Simulation summary

Ru₂CuAl₉ (#164) by HSE06 → V/N 14.3 Å3/atom
BeGaAlSe₄ (#82), +0.8% equibiaxial strain in (001) by WC → E_strain 0.566 meV/atom, avg. in-plane stress (+ = tension) 0.579 GPa
L12 TiIr₃ (#221), under 20 GPa by CHGNet 0.3.0 (machine-learned potential) → V/N 13.8 Å3/atom; vs observed: TiIr3 (Pm-3m) at ambient pressure: volume 14.36 Å³/atom (diffraction)
ordered GaP₀.₈Sb₀.₂ (#160) by r2SCAN (remark: without LO-TO splitting) → top zone-centre optical mode 381 1/cm
Ca₂Ag₂SeTeF₂ (#99), with the lattice vectors of Sr₂Ag₂SeTeF₂ by HSE06 (remark: without LO-TO splitting) → top zone-centre optical mode 258 1/cm
ordered KBr₀.₂I₀.₈ (#139) by PBEsol → bulk modulus B_0 13 GPa
SbClBr2 (P1) by PET-MAD-S 1.6+D3(BJ) (machine-learned potential) (remark: without LO-TO splitting) → top zone-centre optical mode 311 1/cm
BaMgTe₂ (#166) by LDA → computed energy gap 1.53 eV
ordered Mg₃Al₀.₅Ga₀.₅ (#123) by HSE06 → V/N 20.7 Å3/atom
Ca₄Mg₂Te₅S (#12) by PBEsol (remark: doubtful: the cell and its end members may not have kept one structure) → mixing energy relative to Ca₂MgS₃ and Ca₂MgTe₃ in the Immm structure 29.29 meV/atom
Sc₄Se₃STe₂ (#5) by HSE06 → computed energy gap 1.47 eV
white tin (Sn), +2.4% biaxial strain in (100), no Poisson relaxation by r2SCAN → total EPC strength λ 1.110, electron mean free path at 300 K 6.154 nm; vs observed: unstrained Sn (I41/amd): electron–phonon coupling constant 0.72 (inversion of superconducting tunnelling spectra)
Sn₂As₂Te₅ (#164), -2% equibiaxial strain in (0001) by r2SCAN+rVV10 → strain perpendicular to the (0001) plane 2.390 %
CaMg₂Al₆C₆ (#162) by PBEsol → bulk modulus B_0 134 GPa
Ir₃InAl₂ (#123) by r2SCAN+rVV10 → V/N 14.4 Å3/atom
V₂NiSi₂ (#127), with the lattice vectors of Ti₂NiSi₂ by r2SCAN+rVV10 → density of states N(E) averaged over approximately E_F ± 0.2 eV 0.820 states/eV per atom